GGA-PBEsol predicts that YScAl2O6 (Imm2) has a cell volume per atom of 10 A^3/atom. rigid-ion Morse (force field) predicts that TiSnO4 (P21/c) has a cell volume per atom of 10 A^3/atom. LDA predicts that CuAu-ordered AlInAs2 (P-4m2) has a cell volume per atom of 25 A^3/atom. GGA-PBE predicts that KAgLi2Ta2Nb2O12 (R3) has a cell volume per atom of 12 A^3/atom. SCAN gives L10 AgAu (P4/mmm) a cell volume per atom of 17 A^3/atom. GGA-PBEsol predicts that Cu2O (Pn-3m) has a cell volume per atom of 13 A^3/atom. When Cu2O (Pn-3m) is measured, the volume is 12.96 Å³/atom (diffraction). GGA-PBE predicts that MgCdZn2O4 (Amm2) has a cell volume per atom of 14 A^3/atom. GGA-PBEsol predicts that GaAlAs2 (Pmn21) has a cell volume per atom of 23 A^3/atom. GGA-PBEsol gives HfSnSi2O8 (Imm2) a cell volume per atom of 10 A^3/atom. GGA-PBE gives WGeSi (C2/m) a cell volume per atom of 15 A^3/atom. CHGNet 0.3.0 (machine-learned potential) gives body-centered cubic Mo a cell volume per atom of 16 A^3/atom. Experimentally, it has a volume of 15.58 Å³/atom (diffraction). GGA-PBE gives Sn2Si3GeC4 (P3m1) a cell volume per atom of 15 A^3/atom. PBE+D3(BJ) predicts that SnGeBi4Se8 (Cm) has a cell volume per atom of 27 A^3/atom. PET-OMAD-S (machine-learned potential) gives ZrPtSi (F-43m) a cell volume per atom of 19 A^3/atom. In experiments on ZrPtSi (Pnma), the volume is 16.17 Å³/atom (295 K, diffraction). GFN1-xTB (tight binding) gives SnSi4 (C2) a cell volume per atom of 24 A^3/atom. AM05 gives Hf4Sn2SiGeO16 (Pmmm) a cell volume per atom of 11 A^3/atom.